GdPd2Si2 in Fmmm, #69 by PBEsol -> longitudinal sound velocity vl (polycrystalline) 5.102 km s⁻¹, polycrystalline transverse sound velocity 2.640 km s⁻¹, ΘD (elastic) 343.6 K
TiNb3 in Fm-3m by MACE-MPA-0 (machine-learned potential) -> longitudinal sound velocity vl (polycrystalline) 4.346 km s⁻¹, polycrystalline transverse sound velocity 0.936 km s⁻¹, ΘD (elastic) 121.5 K [expt.: Ti0.25Nb0.75 (alloy, Im-3m): Debye temperature 265 K (calorimetric, low-temperature specific heat)]
FeIr2Rh in I4/mmm, #139 by PBEsol -> longitudinal sound velocity vl (polycrystalline) 5.555 km s⁻¹, polycrystalline transverse sound velocity 3.169 km s⁻¹, ΘD (elastic) 442.6 K
Ca3PBr3 in Pm-3m by vdW-DF2 -> longitudinal sound velocity vl (polycrystalline) 4.728 km s⁻¹, polycrystalline transverse sound velocity 2.791 km s⁻¹, ΘD (elastic) 294.6 K
B3 magnesium monosulfide by PBEsol -> longitudinal sound velocity vl (polycrystalline) 6.321 km s⁻¹, polycrystalline transverse sound velocity 2.973 km s⁻¹, ΘD (elastic) 352.6 K
neptunium dihydride in Fm-3m, #225 by MACE-MPA-0 (machine-learned potential) (remark: not the ground state) -> longitudinal sound velocity vl (polycrystalline) 2.632 km s⁻¹, polycrystalline transverse sound velocity 1.164 km s⁻¹, ΘD (elastic) 170.2 K
Ti2NbPt3 in Imma, #74 by PBEsol -> longitudinal sound velocity vl (polycrystalline) 5.095 km s⁻¹, polycrystalline transverse sound velocity 2.688 km s⁻¹, ΘD (elastic) 360.6 K
CoAl12 in Im-3 by MACE-MPA-0 (machine-learned potential) -> longitudinal sound velocity vl (polycrystalline) 6.430 km s⁻¹, polycrystalline transverse sound velocity 3.334 km s⁻¹, ΘD (elastic) 441.8 K
VRu2Zn in Immm, #71 by PET-OMAD-S (machine-learned potential) -> longitudinal sound velocity vl (polycrystalline) 5.953 km s⁻¹, polycrystalline transverse sound velocity 3.034 km s⁻¹, ΘD (elastic) 430.1 K
FePdNi in I4mm, #107 by PBEsol -> longitudinal sound velocity vl (polycrystalline) 5.660 km s⁻¹, polycrystalline transverse sound velocity 2.939 km s⁻¹, ΘD (elastic) 425.2 K
CrFe2Rh3 in Cmmm, #65 by PBEsol (remark: doubtful) -> longitudinal sound velocity vl (polycrystalline) 6.008 km s⁻¹, polycrystalline transverse sound velocity 3.410 km s⁻¹, ΘD (elastic) 485.7 K
Mo2WMn6Si3 in C2/m, #12 by HSE06 -> longitudinal sound velocity vl (polycrystalline) 7.504 km s⁻¹, polycrystalline transverse sound velocity 4.345 km s⁻¹, ΘD (elastic) 631.7 K
BaPt2Cu2Au in Cccm, #66 by HSE06 -> longitudinal sound velocity vl (polycrystalline) 3.569 km s⁻¹, polycrystalline transverse sound velocity 1.799 km s⁻¹, ΘD (elastic) 224.7 K
Sn5GeSi6C4 in Fmm2, #42 by MACE-MPA-0 (machine-learned potential) (remark: doubtful: it relaxed to a cell whose proportions differ from the given one's by over 8%) -> longitudinal sound velocity vl (polycrystalline) 5.050 km s⁻¹, polycrystalline transverse sound velocity 2.340 km s⁻¹, ΘD (elastic) 295.4 K
BeZn3Se2S2 in Cmm2, #35 by AM05+U -> longitudinal sound velocity vl (polycrystalline) 5.141 km s⁻¹, polycrystalline transverse sound velocity 2.859 km s⁻¹, ΘD (elastic) 356.0 K
Co3Cu in R-3m by PBEsol -> longitudinal sound velocity vl (polycrystalline) 6.072 km s⁻¹, polycrystalline transverse sound velocity 3.203 km s⁻¹, ΘD (elastic) 484.9 K
InAl2Ga2P3As2 in Cm, #8 by PET-MAD-S 1.6 (machine-learned potential) -> longitudinal sound velocity vl (polycrystalline) 5.513 km s⁻¹, polycrystalline transverse sound velocity 3.144 km s⁻¹, ΘD (elastic) 369.2 K
Mo3W3Si2 in R32 by HSE06 -> longitudinal sound velocity vl (polycrystalline) 6.245 km s⁻¹, polycrystalline transverse sound velocity 3.476 km s⁻¹, ΘD (elastic) 472.3 K
NaSr4B3N6 in Im-3m, #229 by PBEsol -> longitudinal sound velocity vl (polycrystalline) 5.930 km s⁻¹, polycrystalline transverse sound velocity 3.337 km s⁻¹, ΘD (elastic) 448.4 K
Hf5ZrCO2 in Cm by PBEsol -> longitudinal sound velocity vl (polycrystalline) 4.836 km s⁻¹, polycrystalline transverse sound velocity 2.576 km s⁻¹, ΘD (elastic) 344.8 K
ordered Ta0.5Nb0.5 in R-3m, #166 by HSE06 -> longitudinal sound velocity vl (polycrystalline) 4.822 km s⁻¹, polycrystalline transverse sound velocity 2.299 km s⁻¹, ΘD (elastic) 291.5 K [expt.: Ta0.5Nb0.5 (alloy, Im-3m): Debye temperature 239 K (calorimetric, T³ term of normal-state heat capacity)]
TiRuCoAl in F-43m, #216 by SevenNet-0 (machine-learned potential) -> longitudinal sound velocity vl (polycrystalline) 6.321 km s⁻¹, polycrystalline transverse sound velocity 2.893 km s⁻¹, ΘD (elastic) 408.5 K
ZrTaNi4Si4 in Cmmm, #65 by SG4 -> longitudinal sound velocity vl (polycrystalline) 6.338 km s⁻¹, polycrystalline transverse sound velocity 3.324 km s⁻¹, ΘD (elastic) 471.0 K
Zr6AlGaP in P-6, #174 by PBEsol -> longitudinal sound velocity vl (polycrystalline) 5.690 km s⁻¹, polycrystalline transverse sound velocity 3.115 km s⁻¹, ΘD (elastic) 383.3 K
MnPd5 in C2/m, #12 by r2SCAN (remark: not the ground state) -> longitudinal sound velocity vl (polycrystalline) 4.748 km s⁻¹, polycrystalline transverse sound velocity 2.295 km s⁻¹, ΘD (elastic) 311.9 K
Lu8O8H3F5 in R3m, #160 by PBEsol -> longitudinal sound velocity vl (polycrystalline) 4.935 km s⁻¹, polycrystalline transverse sound velocity 2.608 km s⁻¹, ΘD (elastic) 378.5 K
Nb6Zr2VCr3 in Cmmm, #65 by PBEsol -> longitudinal sound velocity vl (polycrystalline) 4.981 km s⁻¹, polycrystalline transverse sound velocity 1.785 km s⁻¹, ΘD (elastic) 238.6 K
VPd5 in Cmmm, #65 by PBEsol -> longitudinal sound velocity vl (polycrystalline) 5.284 km s⁻¹, polycrystalline transverse sound velocity 2.660 km s⁻¹, ΘD (elastic) 366.6 K
Ti3NbAl6Pt6 in Pmm2, #25 by PBEsol -> longitudinal sound velocity vl (polycrystalline) 5.079 km s⁻¹, polycrystalline transverse sound velocity 2.706 km s⁻¹, ΘD (elastic) 363.7 K
Ni6CuAgAl4 in I4/mmm by PBEsol -> longitudinal sound velocity vl (polycrystalline) 5.734 km s⁻¹, polycrystalline transverse sound velocity 2.652 km s⁻¹, ΘD (elastic) 390.1 K
CoNiInSb in Pmma, #51 by PBEsol -> longitudinal sound velocity vl (polycrystalline) 4.667 km s⁻¹, polycrystalline transverse sound velocity 2.356 km s⁻¹, ΘD (elastic) 307.5 K
WCo2Pt in I-4m2 by PBEsol -> longitudinal sound velocity vl (polycrystalline) 5.410 km s⁻¹, polycrystalline transverse sound velocity 2.878 km s⁻¹, ΘD (elastic) 411.2 K